First-principles data

- Sn (Fmmm): optB88-vdW cell volume per atom 28.2 Å³/atom; vs lab value: Sn (I41/amd): volume = 27.06 Å³/atom (298 K, diffraction)
- PuCl3 (P63/m), +3% biaxial strain in the (0001) plane: SOGGA cell volume per atom 24.1 Å³/atom; vs lab value: unstrained PuCl3 (P63/m): volume = 24.99 Å³/atom (diffraction)
- ordered Si$_{0.4375}$Ge$_{0.5625}$ (#156), +1.6% strain applied along the [0001] axis: r²SCAN+SOC cell volume per atom 21.8 Å³/atom
- ordered Sr$_{0.25}$Ca$_{0.75}$Ge (#8), +2% strain applied along the [100] axis: r²SCAN cell volume per atom 26.0 Å³/atom
- Al4BSb5 (R3m): HSE06 cell volume per atom 27.1 Å³/atom
- H$_2$AlI$_5$ (#1): HSE06+D3 cell volume per atom 39.0 Å³/atom
- Ga$_6$AlP$_5$As$_2$ (#160): PBEsol cell volume per atom 20.8 Å³/atom
- MgLaIr2Ge2 (P-3m1): BLYP cell volume per atom 20.1 Å³/atom
- ordered Mg$_{0.5}$Hg$_{0.5}$Se (#156): SevenNet-l3i5 (machine-learned potential) cell volume per atom 29.0 Å³/atom
- L12 NiAu$_3$: LDA cell volume per atom 15.1 Å³/atom
- K$_2$NaIrH$_6$ (#225): r²SCAN+D3(BJ) cell volume per atom 12.5 Å³/atom
- ordered CoSn$_{0.25}$Ge$_{1.75}$ (#215): SevenNet-0 (machine-learned potential) cell volume per atom 15.8 Å³/atom
- PtCuSbS$_2$ (#36): PBEsol cell volume per atom 18.7 Å³/atom
- ordered In$_{0.5}$Ga$_{0.5}$P$_{0.5}$As$_{0.5}$ (#156): PBEsol cell volume per atom 24.0 Å³/atom
- Ca$_3$ZnO (#221): r²SCAN cell volume per atom 22.2 Å³/atom
- PbCdSnTe3 (Imm2): LDA cell volume per atom 29.7 Å³/atom
- Ti$_4$Fe (#87), at 6 gigapascals: HSE06 cell volume per atom 14.7 Å³/atom
- zinc-blende cadmium selenide (#216), -1% strain applied along the [110] axis: PBEsol cell volume per atom 28.2 Å³/atom; vs lab value: unstrained CdSe (P63mc): volume = 28.05 Å³/atom (diffraction)
- Ca$_3$InO (#221): LAK cell volume per atom 23.8 Å³/atom
- PbCd$_3$Zn$_2$Se$_6$ (#8): WC cell volume per atom 26.9 Å³/atom
- Na2ScPS4 (P2/m): LDA cell volume per atom 18.4 Å³/atom
- NbTiMo$_2$ (#216): HSE06 cell volume per atom 16.0 Å³/atom
- BeAg2SiSe4 (I-4): r²SCAN cell volume per atom 22.3 Å³/atom
- RhCu$_3$ (#25): optB88-vdW cell volume per atom 12.6 Å³/atom
- Ca$_3$GeO$_5$ (#215): BEEF-vdW cell volume per atom 15.0 Å³/atom
- Sc$_2$TaZn$_6$ (#191): r²SCAN cell volume per atom 16.2 Å³/atom
- Pb$_2$TeBrCl (#12): r²SCAN+rVV10 cell volume per atom 33.5 Å³/atom
- chalcostibite copper antimony disulfide: r²SCAN cell volume per atom 21.0 Å³/atom; vs lab value: volume = 20.69 Å³/atom (diffraction)
- NbVN$_2$ (#25), m/n superlattice, m = 1, n = 1: HSEsol cell volume per atom 9.4 Å³/atom
- ordered Ba$_{0.75}$Sr$_{0.25}$ (#25): PET-OMAD-S (machine-learned potential) cell volume per atom 56.9 Å³/atom
- Sr$_2$Ag$_2$HfSe$_5$ (#12): PBEsol cell volume per atom 24.3 Å³/atom
- silver gallium oxide (AgGaO$_2$) (#122), -2.4% strain applied along the [110] axis: PBEsol cell volume per atom 13.4 Å³/atom; vs lab value: unstrained AgGaO2 (Pna21): volume = 13.59 Å³/atom (293 K, diffraction)